Simulation summary

trigonal Zn₃STe₂ [P3m1]
functional: r²SCAN
electron band mass: 0.17 m0

Fe6Co [R-3m]
functional: PBEsol
bulk modulus: 209 GPa

hexagonal Sb₂O₃ (antimony trioxide) [P6₃mc], at p = 8 GPa
functional: SOGGA11-X
calculated electronic band gap: 3.0 eV
lab value: Sb2O3 (Fd-3m) at ambient pressure: optical gap = 4.0 eV (roughly, for indirect transitions, at an unstated temperature, by optical measurements)

MgVBr6 [R-3]
functional: HSEsol
remark: doubtful: the run may have ended in a false, metastable or unconverged electronic or spin state
calculated electronic band gap: 0.0 eV

orthorhombic TaK₃SeTe₃ [Cmc2₁], ordered, space group Cm, 39% unlike pairs
functional: r²SCAN
hole effective mass (harmonic mean over directions): 0.779 m0
ΔE relative to the R3m configuration: 1.966 meV atom⁻¹

trigonal WNbCN [P3m1], at p = 9 GPa
functional: r²SCAN
a-axis length: 3.023 Å
cell length c: 10.65 Å
crystallographic density D_x: 11.93 g/cm^3
mean NN distance: 2.158 Å
shortest bond length from C to its first coordination sphere: 2.082 Å
distance from C to its farthest first-shell neighbor: 2.283 Å

tetragonal NbHf₂YO₈ [I-4m2]
functional: LMBJ
electron band mass: 1.47 m0

tetragonal ordered Cs₀.₂₅K₀.₇₅Cl₂F [I4/mmm]
functional: r²SCAN
calculated minimum vertical band gap: 2.834 eV

La2Ir3CuIn4 [P-4m2]
functional: LDA
electronic density of states near the Fermi level (within about 0.2 eV): 0.697 states/eV per atom

rhombohedral Ni₄Co [R-3m], +1.2% [0001] uniaxial strain
functional: PBEsol
mean atomic volume: 10 Å³ per atom

tetragonal Li₃PO₄ (lithium phosphate) [I-42m]
functional: r²SCAN-L
mean atomic volume: 9 Å³ per atom
lab value: Li3PO4 (Pnma): volume = 9.89 Å³/atom (diffraction)

tetragonal AlNi₂V [P4/mmm], -1% biaxial strain parallel to (001)
functional: r²SCAN+rVV10
electronic density of states near the Fermi level (within about 0.2 eV): 0.880 states/eV per atom
Fermi-surface average of v_F: 3.266 10⁵ m/s
strain-induced change in total energy: 1.028 meV atom⁻¹
direction-averaged in-plane stress σ_ip (positive for tension): -1.726 GPa

tetragonal Fe₈Si [I4/mmm], ISPIN = 1
functional: HSE06
calculated electronic band gap: 0.0 eV

W3Pd2 [I4/mmm], +1% biaxial strain in the (110) plane
functional: HSE06
electronic density of states near the Fermi level (within about 0.2 eV): 0.584 states/eV per atom
strain-induced change in total energy: 1.809 meV atom⁻¹
direction-averaged in-plane stress σ_ip (positive for tension): 1.545 GPa

CuGaF4 [P-43m], at 4 GPa
functional: SCAN
calculated electronic band gap: 0.0 eV

tetragonal NiPtCo₂ [P4/mmm]
functional: PBEsol
M_orb for the most magnetic atomic species: 0.090 μ_B

cubic PbSnV₆ [Pm-3], lattice fixed to that of V₆AlSn
functional: SevenNet-0 (machine-learned potential)
bulk modulus: 190 GPa

orthorhombic Hg₂Cd₄SeSTe₄ [C222], +0.5% biaxial strain parallel to (001)
functional: PBEsol
mean atomic volume: 32 Å³ per atom

monoclinic Sn₂Ca₄S₃O₅ [Pm], +1% biaxial strain parallel to (001), zero out-of-plane strain
functional: WC
remark: doubtful
hole effective mass (harmonic mean over directions): 0.767 m0

hexagonal Co₃TaB₂ [P6/mmm]
functional: PBEsol
ΔE_f: -0.5 eV atom⁻¹

tetragonal Ni₆FeMn [P4/mmm], at p = 2 GPa
functional: MEAM (force field)
mean atomic volume: 11 Å³ per atom

orthorhombic ordered Cd₀.₅Zn₀.₅PbO₂ [Imm2], at p = 5 GPa
functional: PBEsol
mean atomic volume: 16 Å³ per atom

SrIn2SnO6 [R-3], -0.5% biaxial strain in the (0001) plane
functional: MS1
calculated electronic band gap: 2.9 eV

tetragonal Co₂KS₂ [I4/mmm]
functional: PBEsol+DMFT
largest screened d-shell local moment in the paramagnetic phase: 1.398 μ_B
largest instantaneous d-electron local moment: 1.854 μ_B
quasiparticle mass enhancement: 3.146